Ir4Ga8B (I41/acd): calculated and measured properties

### Volume
| source | value | notes |
|---|---|---|
| lab | 14.76 Å³/atom | diffraction |
| DFT-r2SCAN | 14.76 Å³/atom | calculated |